Calculated properties

Q: What does rev-vdW-DF2 give for yttrium silver selenide (YAgSe2) (P2/m) (remark: doubtful: it includes the strain energy of another functional's geometry)?
A: The formation energy per atom is -1.21 eV/atom.

Q: What does hybrid DFT (HSE06) give for intermetallic FeNi5 (Cmmm)?
A: The formation energy per atom is -0.18 eV/atom.

Task: estimate the AM05 result for GaAlIn2B2P6 (P1) (remark: doubtful: it includes the strain energy of another functional's geometry).
Answer: formation energy per atom -0.19 eV/atom

Q: What does SevenNet-0 (machine-learned potential) give for cobalt platinum germanide (CoPt7Ge2) (Cm)?
A: The formation energy per atom is -0.18 eV/atom.

Q: What does hybrid DFT (HSE06) give for ZrScPSe (R3m) (remark: doubtful: it includes the strain energy of another functional's geometry)?
A: The formation energy per atom is -1.64 eV/atom.

Q: What does DFT (r2SCAN) give for MgCdSe2 (Pc)?
A: The formation energy per atom is -1.05 eV/atom.

Q: What does DFT (PBEsol) give for WIn2AsO8 (Cmmm)?
A: The formation energy per atom is -1.65 eV/atom.

Task: estimate the DFT (r2SCAN) result for intermetallic TaRhAu2 (P4/mmm).
Answer: formation energy per atom 0.03 eV/atom

Q: What does hybrid DFT (HSE06) give for intermetallic V2Co3Al (P4/mmm)?
A: The formation energy per atom is -0.37 eV/atom.

Task: estimate the PET-OMat-S (machine-learned potential) result for CdAg2GeS2Te2 (Fmm2).
Answer: formation energy per atom -0.23 eV/atom

Task: estimate the r2SCAN+SOC result for intermetallic ZnSc2Hf (P4/mmm).
Answer: formation energy per atom -0.19 eV/atom

Q: What does r2SCAN+SOC give for hafnium niobium ruthenium nitride (HfNb2RuN4) (P3m1)?
A: The formation energy per atom is -0.83 eV/atom.

Task: estimate the DFT (LDA) result for cubic CsO4Cl (F-43m).
Answer: formation energy per atom -1.02 eV/atom
Experimentally, CsO4Cl (Pnma) has a formation enthalpy of -443.1 kJ/mol (298.15 K, evaluated thermochemical table).

Task: estimate the DFT (PBEsol) result for Sn5Ge4Si3 (P3m1).
Answer: formation energy per atom 0.13 eV/atom

Task: estimate the DFT (LDA) result for ReWSSe3 (Pmn21) (remark: doubtful: it includes the strain energy of another functional's geometry).
Answer: formation energy per atom -0.48 eV/atom

Task: estimate the hybrid DFT (HSE06) result for strontium calcium gold antimonide (Sr3CaAu2Sb2) (P-4m2).
Answer: formation energy per atom -0.97 eV/atom

Q: What does MACE-MPA-0 (machine-learned potential) give for ZnYAsO (R-3m)?
A: The formation energy per atom is -1.87 eV/atom.

Task: estimate the RPA@r2SCAN result for cesium silver telluride (CsAgTe) (P-6m2).
Answer: formation energy per atom -0.80 eV/atom

Task: estimate the AM05+SOC result for calcium scandium antimonide (CaScSb) (P4/nmm).
Answer: formation energy per atom -0.81 eV/atom

Q: What does PET-OMat-S (machine-learned potential) give for CaRhAl4Si2 (P4/mmm)?
A: The formation energy per atom is -0.53 eV/atom.

Q: What does DFT (LDA) give for Au3Zn2 (I4/mmm) (remark: doubtful: it includes the strain energy of another functional's geometry)?
A: The formation energy per atom is -0.17 eV/atom.

Q: What does OFR2 give for intermetallic Ni2AuCu3 (P4/mmm)?
A: The formation energy per atom is 0.05 eV/atom.

Task: estimate the DFT (PBEsol) result for Sn2ReS2Se4 (P3m1) (remark: doubtful: it includes the strain energy of another functional's geometry).
Answer: formation energy per atom -0.17 eV/atom

Task: estimate the vdW-DF-C09 result for YIrGa5 (P4/mmm).
Answer: formation energy per atom -0.56 eV/atom